Q: What does GW (G₀W₀@PBE) give for I2NbP2Sc [#6]?
A: The calculated minimum direct band gap is 1.415 eV.

Q: What does DFT (PBE) give for tetragonal O2Zr (-1.5% equibiaxial strain in (110))?
A: The low-frequency dielectric constant is 60.
Measurements on unstrained O2Zr (tetragonal, P42/nmc) find a static permittivity of 26 (ceramic, 298 K, at 100 kHz).

Q: What does SevenNet-l3i5 (machine-learned potential) give for Li2NbO6Ta [#148] (-0.75% [1-100] uniaxial strain)?
A: The energy difference ΔE with respect to the unstrained lattice is 0.375 meV/atom and the uniaxial tensile stress (negative in compression) is -1.457 GPa.

Task: estimate the DFT (PBEsol) result for hexagonal FeTe (relaxed from P63/mmc).
Answer: V/N 17 A^3/atom
In the lab, it shows a volume of 17.67 Å³/atom (diffraction).

Task: estimate the PET-OMAD-S (machine-learned potential) result for Pt2S7SeSn2 [#8] (-1% [010] uniaxial strain).
Answer: energy difference ΔE with respect to the unstrained lattice 0.477 meV/atom and uniaxial tensile stress (negative in compression) -0.664 GPa

Q: What does SevenNet-0 (machine-learned potential) give for Al3InO6 [#6]?
A: The V/N is 11 A^3/atom.

Task: estimate the PET-OMAD-S (machine-learned potential) result for w-BN [#186].
Answer: VRH shear modulus G 360.6 GPa, Young's modulus (Voigt–Reuss–Hill average) 813.9 GPa, elastic stiffness c11 881.5 GPa, elastic stiffness c12 163.5 GPa, elastic stiffness c13 47.19 GPa and elastic stiffness c33 1008 GPa
Experimentally, BN (cubic (c-BN), F-43m) has a shear modulus of 405 GPa. Experimentally, BN (h-BN, P63/mmc) has a Young's modulus of 84 GPa (ceramic, 298 K).

Task: estimate the PBEsol+SOC result for Lu2ScMg9 [P-3m1].
Answer: calculated E_gap 0.0 eV

Task: estimate the MACE-MPA-0+D3(BJ) (machine-learned potential) result for InPO4 [I41/amd].
Answer: E_form -2.2 eV atom⁻¹

Q: What does DFT (PBE) give for InN2Sc [#123] (+3% [001] uniaxial strain) (remark: without LO-TO splitting)?
A: The top zone-centre optical mode is 452 1/cm.

Task: estimate the MACE-MPA-0 (machine-learned potential) result for CaCd2P2 [#164] (under an applied pressure of 6 GPa).
Answer: V/N 21 A^3/atom
As measured, CaCd2P2 (P-3m1) at ambient pressure has a volume of 22.28 Å³/atom (diffraction).

Q: What does r2SCAN meta-GGA give for AgCrMo3O8 [Cm]?
A: The magnetic moment per atom is 0.7 Bohr magnetons per atom.

Q: What does DFT (PBEsol) give for rutile (O2Ti)?
A: The E_form is -3.1 eV atom⁻¹.
Experimentally, it has a formation enthalpy of -943.9 kJ/mol (298 K, CODATA review of thermochemical data).

Task: estimate the DFT (PBEsol) result for a sheet of GeSe (+3% uniaxial strain along a shortest lattice vector, other dimensions held) (remark: doubtful).
Answer: direction-averaged hole mass mh (harmonic mean) 0.156 mₑ

Q: What does DFT (PBEsol) give for a freestanding sheet of GeSb2Te4?
A: The average nearest-neighbor distance is 2.958 angstrom, the thickness t measured between outermost atomic centres is 10.74 angstrom, the lattice constant a is 4.206 angstrom and the mean bond length between the Ge site and its 6 nearest neighbours is 2.949 angstrom.

Q: What does DFT (PBE) give for B2 CoFe [#221] (-1% [110] uniaxial strain) (remark: without LO-TO splitting)?
A: The top zone-centre optical mode is 245 1/cm.

Task: estimate the r2SCAN meta-GGA result for BInP2 [#160].
Answer: lattice constant a 3.670 angstrom, unit cell dimension c 18.79 angstrom, density ρ 4.264 g/cm3 and average nearest-neighbor distance 2.127 angstrom

Task: estimate the DFT (PBE) result for a freestanding sheet of Cl2N2SbV (biaxially strained in plane by -0.8%).
Answer: average DOS within approximately ±0.2 eV of the Fermi level 0.393 states/eV per atom

Task: estimate the PET-MAD-S 1.6 (machine-learned potential) result for MgP4Rh6 [#187] (-1% equibiaxial strain in (0001)).
Answer: V/N 14 A^3/atom
Experimentally, unstrained MgP4Rh6 (P-6m2) has a volume of 13.69 Å³/atom (diffraction).

Q: What does DFT (PBEsol) give for Li3Zn [#225]?
A: The V/N is 16 A^3/atom.

Q: What does DFT (PBE) give for ZrHf2Nb2N5 [Imm2]?
A: The average DOS within approximately ±0.2 eV of the Fermi level is 0.402 states/eV per atom.

Q: What does GFN1-xTB (tight binding) give for Se2Zr [#137]?
A: The V/N is 24 A^3/atom.

Q: What does r2SCAN meta-GGA give for NaCuHg [P-6m2] (remark: doubtful)?
A: The average DOS within approximately ±0.2 eV of the Fermi level is 0.272 states/eV per atom and the average band velocity magnitude at EF is 10.28 10⁵ m/s.

Q: What does r2SCAN meta-GGA give for CdCu2O3 [P3m1]?
A: The magnetic moment per atom is 0.3 Bohr magnetons per atom.

Q: What does PET-OMat-S (machine-learned potential) give for NbVN2 [Pmm2] (remark: without LO-TO splitting)?
A: The top zone-centre optical mode is 654 1/cm.

Task: estimate the DFT (PBEsol) result for HgMg5S3Te3 [#156].
Answer: E_form -0.9 eV atom⁻¹

Task: estimate the DFT (PBEsol) result for sulvanite Cu3NbS4.
Answer: VRH shear modulus G 28.67 GPa, Young's modulus (Voigt–Reuss–Hill average) 71.28 GPa, elastic stiffness c11 108.3 GPa, elastic stiffness c12 15.27 GPa and elastic stiffness c44 20.51 GPa

Q: What does r2SCAN meta-GGA give for LuNbO6Pb2 [#123]?
A: The density ρ is 9.005 g/cm3, the average nearest-neighbor distance is 2.178 angstrom, the lattice constant a is 4.166 angstrom, the unit cell dimension c is 8.268 angstrom and the mean bond length between the Nb site and its 2 nearest neighbours is 1.925 angstrom.

Q: What does PET-OMAD-S (machine-learned potential) give for Ag5InSnSb [Pmm2]?
A: The V/N is 20 A^3/atom.

Task: estimate the DFT (PBEsol) result for GeN8Si5 [#166] (remark: doubtful: it includes the strain energy of another functional's geometry).
Answer: E_form -1.0 eV atom⁻¹

Task: estimate the DFT (PBEsol) result for Li4H4SeSO10 [P1] (-0.5% uniaxial strain along [100]).
Answer: lattice constant a 4.829 angstrom, unit-cell parameter b 5.546 angstrom, unit cell dimension c 8.322 angstrom, density ρ 2.357 g/cm3, average nearest-neighbor distance 1.470 angstrom and shortest Li–neighbor distance in the first coordination shell 1.916 angstrom

Q: What does MACE-MPA-0+D3(BJ) (machine-learned potential) give for GeHfO4 [#18]?
A: The VRH shear modulus G is 78.76 GPa, the Young's modulus (Voigt–Reuss–Hill average) is 207.4 GPa, the νH is 0.317, the longitudinal sound velocity vl (polycrystalline) is 6.013 km s⁻¹, the vt (polycrystal) is 3.114 km s⁻¹ and the Debye temperature derived from elastic moduli is 470.4 K.